Pd3NiGe8 in C2 by r2SCAN -> density ρ 7.918 g/cc, mean nearest-neighbor separation 2.541 Å, lattice constant a 5.935 Å, unit cell dimension b 11.43 Å, cell parameter along the c axis 5.927 Å, conventional-cell β 90.01 °
Ni4Mn4Pd4CoFe3 in P2/m by PBEsol (remark: doubtful) -> density ρ 9.601 g/cc, mean nearest-neighbor separation 2.480 Å, lattice constant a 4.470 Å, unit cell dimension b 2.596 Å, cell parameter along the c axis 16.56 Å, conventional-cell β 95.04 °
Ag5Zn3La2 in C2 by r2SCAN -> density ρ 7.856 g/cc, mean nearest-neighbor separation 2.727 Å, lattice constant a 11.05 Å, unit cell dimension b 6.648 Å, cell parameter along the c axis 5.830 Å, conventional-cell β 90.34 °
Cu3AgGa2Al2Te8 in C2 by HSE06 -> density ρ 5.527 g/cc, mean nearest-neighbor separation 2.613 Å, lattice constant a 8.561 Å, unit cell dimension b 12.40 Å, cell parameter along the c axis 8.565 Å, conventional-cell β 90.00 °
orthorhombic lanthanum gallate in Pnma by HSE06 -> density ρ 7.210 g/cc, mean nearest-neighbor separation 2.067 Å, lattice constant a 5.513 Å, unit cell dimension b 7.791 Å, cell parameter along the c axis 5.504 Å, average nearest-neighbor distance around Ga (CN = 6) 1.987 Å; vs lab value: density = 7.208 g/cm³ (perovskite, from unit-cell volume), a = 3.89 Å (perovskite, on the paper's own axes)
In3Au4Sb in Cm by PBEsol -> density ρ 12.34 g/cc, mean nearest-neighbor separation 2.808 Å, lattice constant a 8.072 Å, unit cell dimension b 7.743 Å, cell parameter along the c axis 6.011 Å, conventional-cell β 116.0 °
Li16Au3Cu in I4/m by r2SCAN -> density ρ 3.979 g/cc, mean nearest-neighbor separation 2.711 Å, lattice constant a 8.781 Å, cell parameter along the c axis 8.285 Å, average nearest-neighbor distance around Au (CN = 12) 2.795 Å, average nearest-neighbor distance around Cu (CN = 12) 2.805 Å
Zr2TiPt4Si4 in Immm by r2SCAN -> density ρ 10.57 g/cc, mean nearest-neighbor separation 2.500 Å, lattice constant a 4.026 Å, unit cell dimension b 6.774 Å, cell parameter along the c axis 12.94 Å, average nearest-neighbor distance around Zr (CN = 6) 2.867 Å
CuTi6Te2 in P-62m by r2SCAN -> density ρ 6.351 g/cc, mean nearest-neighbor separation 2.659 Å, lattice constant a 7.110 Å, cell parameter along the c axis 3.619 Å, average nearest-neighbor distance around Ti (CN = 11) 2.930 Å
Fe3V2S4 in Cm by PBEsol -> density ρ 5.677 g/cc, mean nearest-neighbor separation 2.230 Å, lattice constant a 12.00 Å, unit cell dimension b 3.228 Å, cell parameter along the c axis 8.379 Å, conventional-cell β 134.2 °
BaMgSe2O8 in R-3 by r2SCAN -> density ρ 4.504 g/cc, mean nearest-neighbor separation 1.796 Å, lattice constant a 5.044 Å, cell parameter along the c axis 22.47 Å, average nearest-neighbor distance around Se (CN = 4) 1.654 Å
Ta2SrBa3O9 in P-3m1 by PBEsol -> density ρ 7.219 g/cc, mean nearest-neighbor separation 2.171 Å, lattice constant a 5.913 Å, cell parameter along the c axis 7.639 Å, average nearest-neighbor distance around Ta (CN = 3) 1.903 Å; vs lab value: a = 5.95, c = 7.47 Å (powder)
Ti3ZrTe12 in Cm by r2SCAN+D3(BJ) -> density ρ 6.616 g/cc, mean nearest-neighbor separation 2.821 Å, lattice constant a 11.74 Å, unit cell dimension b 7.600 Å, cell parameter along the c axis 10.89 Å, conventional-cell β 114.2 °
SnCd2Se3S in Cm by HSE06 -> density ρ 4.910 g/cc, mean nearest-neighbor separation 2.506 Å, average nearest-neighbor distance around Se (CN = 3) 2.622 Å, average nearest-neighbor distance around S (CN = 3) 2.511 Å
Ba3SrTa4Ir4 in I4mm by r2SCAN -> density ρ 10.07 g/cc, mean nearest-neighbor separation 2.896 Å, lattice constant a 6.424 Å, cell parameter along the c axis 15.92 Å, average nearest-neighbor distance around Sr (CN = 14) 3.725 Å, average nearest-neighbor distance around Ba (CN = 14) 3.774 Å
MnCo4AgTe2Se6 in R3m by r2SCAN -> density ρ 6.708 g/cc, mean nearest-neighbor separation 2.429 Å, lattice constant a 7.420 Å, cell parameter along the c axis 17.56 Å, average nearest-neighbor distance around Se (CN = 4) 2.434 Å, average nearest-neighbor distance around Te (CN = 4) 2.576 Å
NaK2H3Cl6 in C2/m by HSE06 -> density ρ 1.534 g/cc, mean nearest-neighbor separation 1.929 Å, lattice constant a 8.155 Å, unit cell dimension b 14.13 Å, cell parameter along the c axis 6.543 Å, conventional-cell β 114.5 °
Ru3Ni3GeSi2 in P-62m by r2SCAN -> density ρ 9.239 g/cc, mean nearest-neighbor separation 2.327 Å, lattice constant a 5.819 Å, cell parameter along the c axis 3.727 Å, average nearest-neighbor distance around Ru (CN = 11) 2.671 Å
AlNiCu2Te4 in I-42m by r2SCAN -> density ρ 5.865 g/cc, mean nearest-neighbor separation 2.513 Å, lattice constant a 5.885 Å, cell parameter along the c axis 11.82 Å, average nearest-neighbor distance around Cu (CN = 4) 2.548 Å, average nearest-neighbor distance around Ni (CN = 4) 2.472 Å
Ni5Ti3 in Amm2 by PBEsol -> density ρ 7.466 g/cc, mean nearest-neighbor separation 2.447 Å, lattice constant a 4.207 Å, unit cell dimension b 5.251 Å, cell parameter along the c axis 8.800 Å, average nearest-neighbor distance around Ti (CN = 12) 2.601 Å
Cs6TeSO8F2 in F-43m by HSE06 -> density ρ 4.097 g/cc, mean nearest-neighbor separation 2.261 Å, lattice constant a 12.21 Å, average nearest-neighbor distance around Te (CN = 4) 1.809 Å, average nearest-neighbor distance around S (CN = 4) 1.478 Å
Cd4Ca3 in Immm by r2SCAN -> density ρ 4.819 g/cc, mean nearest-neighbor separation 3.048 Å, lattice constant a 3.805 Å, unit cell dimension b 4.963 Å, cell parameter along the c axis 20.80 Å, average nearest-neighbor distance around Cd (CN = 2) 2.891 Å
Pd2SeTe3 in P21 by rVV10 -> density ρ 7.556 g/cc, mean nearest-neighbor separation 2.747 Å, lattice constant a 6.660 Å, unit cell dimension b 6.675 Å, cell parameter along the c axis 6.670 Å, conventional-cell β 90.55 °
W2O3Br4 in C2/m by r2SCAN+rVV10 -> density ρ 5.971 g/cc, mean nearest-neighbor separation 2.166 Å, lattice constant a 15.03 Å, unit cell dimension b 7.356 Å, cell parameter along the c axis 8.754 Å, conventional-cell β 122.3 °
zinc aluminate (ZnAl2O4) in Cmcm by PBEsol -> density ρ 5.003 g/cc, mean nearest-neighbor separation 1.911 Å, lattice constant a 2.785 Å, unit cell dimension b 9.206 Å, cell parameter along the c axis 9.493 Å, average nearest-neighbor distance around Zn (CN = 6) 2.161 Å; vs lab value: ZnAl2O4 (gahnite, Fd-3m): density = 4.6083 g/cm³ (X-ray density)
AgBC4P3N in R3m by HSE06 -> density ρ 1.800 g/cc, mean nearest-neighbor separation 1.528 Å, lattice constant a 9.188 Å, cell parameter along the c axis 10.36 Å, avg. NN distance (N) 1.153 Å, avg. NN distance (P) 1.535 Å
Zn3MgSe2TeS in Cm by PBEsol -> density ρ 4.689 g/cc, mean nearest-neighbor separation 2.431 Å, lattice constant a 8.135 Å, unit cell dimension b 8.132 Å, cell parameter along the c axis 5.760 Å, conventional-cell β 90.72 °
CaSrAs2P4 in P1 by HSE06 -> density ρ 3.699 g/cc, mean nearest-neighbor separation 2.419 Å, lattice constant a 4.537 Å, unit cell dimension b 6.728 Å, cell parameter along the c axis 6.950 Å, average nearest-neighbor distance around Ca (CN = 9) 3.196 Å
Hg2ZnMgSTe3 in Amm2 by PBEsol -> density ρ 6.257 g/cc, mean nearest-neighbor separation 2.619 Å, lattice constant a 4.369 Å, unit cell dimension b 8.906 Å, cell parameter along the c axis 12.35 Å, average nearest-neighbor distance around Zn (CN = 4) 2.586 Å
Ti3PdPt2Ge2Si in Amm2 by r2SCAN -> density ρ 9.811 g/cc, mean nearest-neighbor separation 2.545 Å, lattice constant a 3.730 Å, unit cell dimension b 11.27 Å, cell parameter along the c axis 6.550 Å, average nearest-neighbor distance around Pd (CN = 4) 2.486 Å
Ni2Pt9Cu3W2 in Fmm2 by PBEsol -> density ρ 18.18 g/cc, mean nearest-neighbor separation 2.654 Å, lattice constant a 7.600 Å, unit cell dimension b 7.688 Å, cell parameter along the c axis 15.20 Å, average nearest-neighbor distance around Pt (CN = 12) 2.700 Å
GeBiSbTe4 in Cm by rev-vdW-DF2 -> density ρ 6.675 g/cc, mean nearest-neighbor separation 2.997 Å, lattice constant a 28.66 Å, unit cell dimension b 4.284 Å, cell parameter along the c axis 7.433 Å, conventional-cell β 94.86 °